HSE run on perovskite holmium orthocobaltite finished: volume = 10 Å³ per atom; vs experimental value: volume 10.27 Å³/atom (diffraction)
HSE06+D3 run on K2CuGa3Se6 in C2/c finished: volume = 25 Å³ per atom; vs experimental value: volume 26.18 Å³/atom (293 K, diffraction)
rev-vdW-DF2 run on PtAs2 in Pa-3 finished: volume = 18 Å³ per atom; vs experimental value: volume 17.71 Å³/atom (diffraction)
vdW-DF-cx run on K2CuIn3Se6 in C2/c finished: volume = 29 Å³ per atom; vs experimental value: volume 28.88 Å³/atom (293 K, diffraction)
MS2 run on alpha-caesium antimony chloride in P321 finished: volume = 34 Å³ per atom; vs experimental value: volume 33.68 Å³/atom (diffraction)
r²SCAN+D3 run on B2 ScIr finished: volume = 16 Å³ per atom; vs experimental value: volume 16.48 Å³/atom (diffraction)
rev-vdW-DF2 run on Fe2SiO4 in Pnma finished: volume = 11 Å³ per atom; vs experimental value: volume 10.96 Å³/atom (296 K, diffraction)
BEEF-vdW run on AgBiP2Se6 in R-3 finished: volume = 29 Å³ per atom; vs experimental value: volume 25.30 Å³/atom (293 K, diffraction)
GGA-PBE run on demicheleite-(I) (bismuth thioiodide) (remark: it relaxed far from the starting structure) finished: volume = 35 Å³ per atom; vs experimental value: volume 29.62 Å³/atom (diffraction)
MACE-MPA-0 (a learned potential that was trained on PBE), at its own relaxed structure and not DFT's run on cubic strontium dichloride finished: volume = 29 Å³ per atom; vs experimental value: volume 28.30 Å³/atom (diffraction)
optB88-vdW run on hcp hafnium metal in P63/mmc finished: volume = 22 Å³ per atom; vs experimental value: volume 22.38 Å³/atom (diffraction)
revPBE run on alpha-TiAu finished: volume = 17 Å³ per atom; vs experimental value: TiAu (Pm-3m): volume 17.23 Å³/atom (diffraction)
optB88-vdW run on Lu5Si3 in P63/mcm finished: volume = 22 Å³ per atom; vs experimental value: volume 22.35 Å³/atom (diffraction)
revPBE run on Rb2In2(Te4O10)(TeO3)2 in P-1 finished: volume = 20 Å³ per atom; vs experimental value: volume 17.27 Å³/atom (298 K, diffraction)
r²SCAN0 run on C15 CaAl2 finished: volume = 21 Å³ per atom; vs experimental value: volume 21.49 Å³/atom (diffraction)
optB86b-vdW run on B19 TiPd finished: volume = 15 Å³ per atom; vs experimental value: TiPd (Pm-3m): volume 16.08 Å³/atom (diffraction)